Ir2NiCu [I4/mmm], on the lattice of Co2NiCu / WC / total magnetic moment per atom: 0.00 μ_B/atom
Ni3Ga [Pm-3m] / DFT-PBEsol / density of states within about 0.2 eV of the Fermi energy: 0.938 states/eV per atom / avg. Fermi velocity vF: 2.338 10⁵ m/s / near-EF spin polarization: -40.21 % / maximum local spin moment: 0.257 Bohr magnetons
GeSi2N4 [Pm] / PET-OMat-S (machine-learned potential) / mean atomic volume: 11.3 Å3/atom
C15 LuFe2 [Fd-3m], spins ferromagnetic / DFT-PBEsol / density of states within about 0.2 eV of the Fermi energy: 0.923 states/eV per atom / near-EF spin polarization: 14.72 % / maximum local spin moment: 1.790 Bohr magnetons [experiment: LuFe2 (Fd-3m): ordered moment 1.69 μB (polycrystal, for Fe, 4.2 K, 57Fe spin-echo NMR)]